Computed values

With rigid-ion Morse (force field), we obtain for Ruddlesden-Popper Ba2ZrO4 [I4/mmm] (-1.5% biaxial strain in the (001) plane) an average volume per atom of 16.7 Å^3/atom. Measurements on unstrained Ba2ZrO4 (I4/mmm) find a volume of 17.16 Å³/atom (diffraction).

Calculations on orthorhombic AlGa₂NAs₂ [Imm2, #44] (+1.5% axial strain in the [100] direction) with r2SCAN+D3(BJ)-ATM yield an average volume per atom of 18.0 Å^3/atom.